Q: What does Stillinger-Weber (force field) give for Cd$_{2}$ZnSeTe$_{2}$ (Cm)?
A: The volume is 30 Å³ per atom.

Task: estimate the r²SCAN+D3(BJ) result for Si$_{3}$GeS$_{8}$ (P1).
Answer: volume 23 Å³ per atom

Q: What does HSE06 give for Zr2Ta3NbN2 (P4mm)?
A: The volume is 15 Å³ per atom.

Q: What does HSE06 give for Ca$_{2}$ZnCdP$_{2}$ (P2/m)?
A: The volume is 23 Å³ per atom.

Q: What does SOGGA give for Hf$_{3}$MoN$_{4}$ (C2/m)?
A: The volume is 11 Å³ per atom.

Q: What does MACE-MPA-0 (machine-learned potential) give for NbCr (Pm-3m)?
A: The volume is 15 Å³ per atom.

Q: What does r²SCAN give for Zr2AuAg (P4mm)?
A: The volume is 20 Å³ per atom.

Task: estimate the HSE06 result for Mg$_{5}$Se$_{4}$Te (I4/m).
Answer: volume 21 Å³ per atom

Q: What does r²SCAN+D3(BJ) give for Ba$_{2}$HfOS$_{3}$ (Immm)?
A: The volume is 24 Å³ per atom.

Q: What does PBEsol+D3(BJ) give for Cu3AlGa2Te6 (P31m)?
A: The volume is 26 Å³ per atom.

Task: estimate the PBEsol result for PtSiGe (P4/mmm).
Answer: volume 17 Å³ per atom

Task: estimate the EAM (force field) result for Ag$_{10}$CuAu$_{3}$ (Pm).
Answer: volume 17 Å³ per atom

Q: What does rev-vdW-DF2 give for HfSSe (P2$_{1}$/m)?
A: The volume is 24 Å³ per atom.

Q: What does PET-MAD-S 1.6 (machine-learned potential) give for Mo$_{2}$Sb$_{3}$ (C2/m)?
A: The volume is 22 Å³ per atom.

Q: What does r²SCAN give for Al$_{2}$B$_{3}$P$_{4}$As (Cm)?
A: The volume is 15 Å³ per atom.

Q: What does LDA give for CuAg$_{2}$InTiSe$_{4}$ (P-42m)?
A: The volume is 25 Å³ per atom.

Q: What does PBEsol give for Ir$_{6}$Al$_{2}$B (Fm-3m)?
A: The volume is 13 Å³ per atom.

Q: What does LDA give for KCO$_{2}$H (Cmcm)?
A: The volume is 12 Å³ per atom.

Q: What does r²SCAN give for Nb$_{3}$WC$_{4}$ (Fmm2)?
A: The volume is 11 Å³ per atom.

Q: What does PET-OMat-S (machine-learned potential) give for TaTiCu$_{3}$Ga (Amm2)?
A: The volume is 14 Å³ per atom.

Task: estimate the LDA result for Zn$_{5}$HgS$_{6}$ (P1).
Answer: volume 18 Å³ per atom

Q: What does PET-OMAD-S (machine-learned potential) give for ScZr3Sb2P2 (Cm)?
A: The volume is 21 Å³ per atom.

Q: What does MACE-MPA-0+D3(BJ) (machine-learned potential) give for CaMgS$_{2}$O$_{8}$ (P-3m1)?
A: The volume is 12 Å³ per atom.

Task: estimate the PBEsol result for ZnP$_{2}$ (Pna2$_{1}$).
Answer: volume 19 Å³ per atom
In experiments on ZnP2 (P43212), the volume is 19.82 Å³/atom (diffraction).